First-principles data

CaRh2B2 in Fddd / PET-OMAD-S (machine-learned potential) / volume per atom: 14 Å^3/atom; vs expt.: volume 14.29 Å³/atom (diffraction)
PbBe7S5Se3 in P3m1 / DFT-PBEsol (remark: doubtful: differences from other cells or methods may come from unequal k-meshes, smearings or other settings) / lowest ω_opt(Γ) (< 0 if imaginary): -34.94 cm⁻¹
Lu3AsS2 in P-3m1 / DFT-r2SCAN / electronic density of states near the Fermi level (within about 0.2 eV): 0.332 states/eV per atom / direction-averaged ω_p: 5.249 eV / ω_p (basal plane): 5.410 eV / Drude ħω_p (c-axis component): 4.911 eV / (ρλ)_avg over directions: 15.04 10⁻¹⁶ Ω m² / bulk resistivity × MFP, basal plane: 13.96 10⁻¹⁶ Ω m²
zinc-blende magnesium selenide in F-43m, biaxially strained by +3% in the (001) plane, cell otherwise fixed / DFT-PBEsol / lowest ω_opt(Γ) (< 0 if imaginary): 243.1 cm⁻¹ / ε_∞ (isotropic average): 4.780 / mean long-wavelength refractive index: 2.186 / birefringence Δn (n_e − n_o): -0.005; vs expt.: unstrained MgSe (phase not stated): refractive index 2.48 (at 589 nm); unstrained MgSe (rock-salt, Fm-3m): electronic permittivity 5.95
Zn6S2TeSe3 in P1, -1.5% uniaxial deformation along [001] / DFT-HSE06 / calculated smallest valence-to-conduction band gap at the same k-point: 2.467 eV
CaScLi2Ga2 in P-3m1, under biaxial strain of +4.5% in the (0001) plane / PET-OMat-S (machine-learned potential) / strain energy: 24.74 meV atom⁻¹ / average in-plane stress (σ_xx + σ_yy)/2 (tensile > 0): 3.859 GPa
Sr4SnGeO8 in C2/m / DFT-r2SCAN / electron band mass: 0.38 m_0
Pt7Ni in Fm-3m, under biaxial strain of -1% in the (001) plane / DFT (LDA) / electronic density of states near the Fermi level (within about 0.2 eV): 1.754 states/eV per atom / spin polarization P close to the Fermi level: -23.02 % / largest atomic spin magnetic moment: 0.805 μB
GdFe2 in Fd-3m / HSEsol (remark: not the ground state) / magnetization M: 3.8 μB per atom; vs expt.: saturation moment per atom 1.2 μB (C15 Laves (MgCu2 type))
Hf2V3NbN6 in P-6m2, fixed Hf2Ta3NbN6 cell / DFT-HSE06 / electronic density of states near the Fermi level (within about 0.4 eV): 0.283 states/eV per atom
Cs2SI4 in I4/mmm / SCAN+rVV10 / electron band mass: 0.52 m_0
ScTiSnN in P6_3mc / DFT-PBEsol (remark: without LO-TO splitting) / ω_max(Γ): 538 cm⁻¹
GaSeI in P2_1/m / HSE06+D3 / calculated band gap: 1.7 eV
LiSrAs in P6_3/mmc / QSGW / calculated band gap: 2.4 eV
CdHg3SeS2Te in Cm / DFT-PBEsol / B_0: 52 GPa
BeHg3S4 in I-42m / PET-OMat-S+D3(BJ) (machine-learned potential) / c44: 30.38 GPa / isotropic Poisson ratio (VRH): 0.345 / polycrystalline P-wave velocity: 3.720 km/s / v_t (polycrystal): 1.808 km/s / θ_D from the mean sound velocity: 215.2 K
Sc2RuNi in P4/mmm / r2SCAN+rVV10 (remark: doubtful: it includes the strain energy of another functional's geometry) / enthalpy of formation: -0.6 eV/atom
Hg4ZnSe2Te3 in Imm2, sheared by +4.5% between the [001] and [010] axes / DFT-r2SCAN / calculated band gap: 0.0 eV
Sb3O4Br in P4/mmm / evGW0@r2SCAN / calculated smallest valence-to-conduction band gap at the same k-point: 2.243 eV / median photon energy of the optical transitions: 6.352 eV
Sc3GaN in Pm-3m / SCAN / electronic density of states near the Fermi level (within about 0.2 eV): 0.446 states/eV per atom
molybdenum trisulfide (MoS3) in Imma, under biaxial strain of +2% in the (001) plane / DFT-r2SCAN / lowest ω_opt(Γ) (< 0 if imaginary): -138.7 cm⁻¹
HgPbS2 in P-4m2, at 0.5 gigapascals / N12 / calculated band gap: 0.7 eV
SrHfCu4Al2 in P-6m2 / DFT-HSE06 / volume per atom: 18 Å^3/atom
BaB2SiS6 in P1 / M05-2X / calculated smallest valence-to-conduction band gap at the same k-point: 6.285 eV
ScRuCoP2 in I-4m2 / PET-OMat-S (machine-learned potential) (remark: without LO-TO splitting) / ω_max(Γ): 512 cm⁻¹
RhPdZnAl in P4mm, at 3 GPa / rSCAN / electronic density of states near the Fermi level (within about 0.2 eV): 0.289 states/eV per atom / ⟨v_F⟩: 6.287 10⁵ m/s
SrCa2SSe2 in Immm, under biaxial strain of -1.2% in the (001) plane / DFT-HSE06 / volume per atom: 26 Å^3/atom
Cu2HfAs2 in P-3m1 / DFT (LDA) / volume per atom: 16 Å^3/atom
Pt3Sn2Pb in R32 / PET-OMat-S (machine-learned potential) / c44: 37.07 GPa / isotropic Poisson ratio (VRH): 0.375 / polycrystalline P-wave velocity: 3.270 km/s / v_t (polycrystal): 1.463 km/s / θ_D from the mean sound velocity: 176.4 K
LiPbNO in R3m / DFT-r2SCAN / D_calc: 6.933 g/cm^3 / average nearest-neighbour interatomic distance: 2.070 Å / unit-cell parameter a: 3.492 Å / lattice parameter c: 16.62 Å / average Pb-site bond length (4 nearest neighbors): 2.153 Å
A15 Ta3Au in Pm-3n, +1% uniaxial deformation along [001] / DFT-PBEsol / electronic density of states near the Fermi level (within about 0.2 eV): 1.471 states/eV per atom / strain energy: 1.799 meV atom⁻¹ / uniaxial stress (+ tensile, − compressive): 3.451 GPa
SrCaS6 in P-4 / optB88-vdW / alloy formation enthalpy from the P-421m parent compounds SrS3 and CaS3: 1.849 meV atom⁻¹